crystal  symmetry  case  method  remark  result  experiment
Ca7Cu17O24  Pmm2  -  r2SCAN+U  -  density 5.14 g/cm3; ΔE vs. competing phases 39 meV per atom  -
ScZr<sub>3</sub>C<sub>2</sub>  R-3m  -  r2SCAN  -  net magnetization 0.00 μ_B/atom  -
LuCuZn2O4  P-3m1  (11-20) slab  r2SCAN  -  specific surface energy 1.13 J m⁻²  -
KGd<sub>3</sub>O<sub>2</sub>NI<sub>3</sub>  C2/m  -  r2SCAN+rVV10  -  density 5.88 g/cm3; ΔE vs. competing phases 63 meV per atom; E<sub>coh</sub> per atom 5.30 eV atom⁻¹  -
Zn<sub>16</sub>Sn<sub>15</sub>TeO<sub>48</sub>  R3  -  r2SCANh  -  computed E<sub>g</sub> (with SOC) 1.67 eV; density 6.89 g/cm3; ΔE vs. competing phases 50 meV per atom  -
Ta<sub>2</sub>N<sub>3</sub>  Ia-3  -  r2SCAN  the magnetic order is undecided  net magnetization 0.06 μ_B/atom  -
(110) LiMnCrO<sub>4</sub> surface  P4<sub>1</sub>22  slab: large  the study of adsorption in HSE06 (starting from r2SCAN's structures)  -  energy of adsorption of OH from the Heyd–Scuseria–Ernzerhof (HSE06) functional 0.86 eV  -
LiSmS2  C2/m  -  DD-r2SCANH  4f levels left out  computed band gap 3.04 eV  -
Zn<sub>2</sub>PSe<sub>2</sub>S  C2/m  -  HSE06  -  computed minimum direct band gap 1.72 eV; density 3.86 g/cm3  -
La2NS  R-3m  -  r2SCAN  -  shear modulus of elasticity 52 GPa; Young's modulus E 133 GPa  -
RbGaGe  P4/nmm  -  r2SCAN+rVV10  -  density 4.68 g/cm3; ΔE vs. competing phases 60 meV per atom; E<sub>coh</sub> per atom 2.84 eV atom⁻¹; N(E<sub>F</sub>) 0.21 per eV per atom  -
Na<sub>5</sub>ErMo<sub>4</sub>O<sub>16</sub>  I4<sub>1</sub>/a  -  r2SCAN  4f levels left out  computed band gap 4.24 eV  -
Ni2ZnGe  Fm-3m  -  PBEsol  -  B<sub>0</sub> 179 GPa  -
Ti2TaCN2  P63/mmc  interstitial H  r2SCAN  -  H–host binding energy for a single guest atom -0.92 eV; lattice volume expansion due to a single hydrogen interstitial 3.1 Å^3; net cell magnetic moment change ΔM for one added H atom 0.00 μB  -
Pb<sub>5</sub>Ga<sub>6</sub>O<sub>14</sub>  Cmc2<sub>1</sub>  -  r2SCAN  -  computed band gap 2.28 eV  -
MgNi<sub>21</sub>In<sub>6</sub>N<sub>7</sub>  R-3  -  r2SCAN  -  shear modulus of elasticity 73 GPa; Young's modulus E 196 GPa  -
Ga2S3  I-42d  -  r2SCAN  -  ion-clamped dielectric constant (r²SCAN) 5.78  Ga2S3 (γ, F-43m): electronic permittivity 5.8 (298 K, infrared reflectivity)
NaBaAgSiO4  P213  -  HSE06  -  computed band gap 3.62 eV  -
Ni<sub>4</sub>GeSi  Pmn2<sub>1</sub>  -  r2SCAN  -  net magnetization 0.00 μ_B/atom  -
Ta<sub>36</sub>InSi<sub>17</sub>C<sub>18</sub>  Cm  -  r2SCAN  -  computed band gap 0.00 eV  -
(100) MnCo<sub>5</sub>Ga<sub>6</sub> surface  Immm  -  r2SCAN  -  workfunction 4.71 eV  -
NaBaBi(BO<sub>3</sub>)<sub>2</sub>  P-1  -  r2SCAN+rVV10  -  volume 13.6 Å³/atom  -
CaSi2O5  P-1  -  r2SCAN  -  B<sub>0</sub> 136 GPa  CaSi2O5 (C2/c): bulk modulus 178.2 GPa (single crystal, single-crystal X-ray diffraction to 5.9 GPa)
LiF  Pnma  -  TDDFT on the F centre (PBE0, in an embedded cluster)  -  TDDFT ⟨E<sub>abs</sub>⟩ of the F center 4.85 eV; position of the lowest-energy component of the F-center band from time-dependent DFT 4.66 eV; energy splitting ΔE of the F center's optical absorption band in TDDFT 0.30 eV  -